Task: estimate the DFT (PBE) result for the scandium copper indium oxide ScCu2InO4 (space group C2/m) (-2% isotropic strain within the (001) plane).
Answer: electron effective mass m* 0.52 m_e

Q: What does rigid-ion Morse (force field) give for TiSi2O6 (space group C222) (uniaxial [100] strain of +1%)?
A: The strain energy is 0.540 meV atom⁻¹ and the uniaxial tensile stress (negative in compression) is 1.118 GPa.

Q: What does PET-OMAD-S (machine-learned potential) give for HgMgSeTe (space group P4/mmm)?
A: The E_form is -0.53 eV atom⁻¹.

Q: What does optB88-vdW give for the lutetium yttrium oxide LuYO3 (space group P3m1)?
A: The volume is 13.3 A^3/atom.

Q: What does DFT (PBEsol) give for SrMgSe2 (space group R-3m)?
A: The Debye temperature (elastic) is 294.1 K.

Task: estimate the DFT (PBE) result for PtFe5 intermetallic (space group Cmmm).
Answer: crystal density 10.40 g/cm³, average nearest-neighbour interatomic distance 2.510 Å, a-axis lattice constant 4.128 Å, unit-cell edge length b 8.895 Å, unit-cell edge length c 4.126 Å and average of the 12 shortest interatomic distances from the Fe site 2.663 Å

Task: estimate the DFT (r2SCAN) result for chromium disilicide (space group P6422) (uniaxial [0001] strain of -1.2%) (remark: without LO-TO splitting).
Answer: highest optical phonon frequency at Γ 501 cm^-1
Measurements on unstrained CrSi2 (P6422) find a highest zone-centre phonon of 456 cm⁻¹ (single crystal, 295 K, circularly polarised Raman).

Task: estimate the DFT (PBE) result for the magnesium silver germanide Mg2AgGe (space group F-43m).
Answer: D(E) averaged from about 0.2 eV below to about 0.2 eV above E_F 0.486 states/eV per atom and average v_F 8.361 10⁵ m/s

Task: estimate the GW (G0W0 from PBE) result for scandium niobate (space group P-4m2).
Answer: calculated band gap 3.01 eV
In experiments on ScNbO4 (monoclinic wolframite-type, P2/c), the band gap is 4.8 eV (powder, UV-vis diffuse reflectance).

Q: What does DFT (PBEsol) give for ScN (space group P63/mmc) (started as NiAs type)?
A: The volume is 11.6 A^3/atom.
When ScN (Fm-3m) is measured, the volume is 10.94 Å³/atom (diffraction).

Task: estimate the DFT (PBE) result for Fe2Co3Ni3 (space group Pmmm) (+4.5% biaxial strain in the (001) plane).
Answer: longest Ni bond length in the first coordination shell 2.609 Å and lattice strain perpendicular to the (001) planes -5.201 %

Q: What does DFT (PBE) give for the yttrium lutetium oxide Y3LuO6 (space group R3) (+2.4% isotropic strain within the (0001) plane)?
A: The electron effective mass m* is 0.48 m_e.

Task: estimate the DFT (PBEsol) result for NaPb3 intermetallic (space group P4/mmm) (-2.25% isotropic strain within the (110) plane).
Answer: average in-plane normal stress (+ tensile, − compressive) -1.083 GPa

Q: What does DFT (r2SCAN) give for Ga2S2Te (space group I41md) (remark: doubtful)?
A: The harmonic mean of the directional hole effective masses is 1.703 m_e.

Task: estimate the DFT (PBEsol) result for the ruthenium manganese cobalt silicide RuMnCoSi (space group F-43m).
Answer: bulk elastic modulus 256 GPa

Q: What does SevenNet-l3i5+D3(BJ) (machine-learned potential) give for the strontium bismuth tin oxide SrBi2SnO6 (space group R32)?
A: The volume is 16.6 A^3/atom.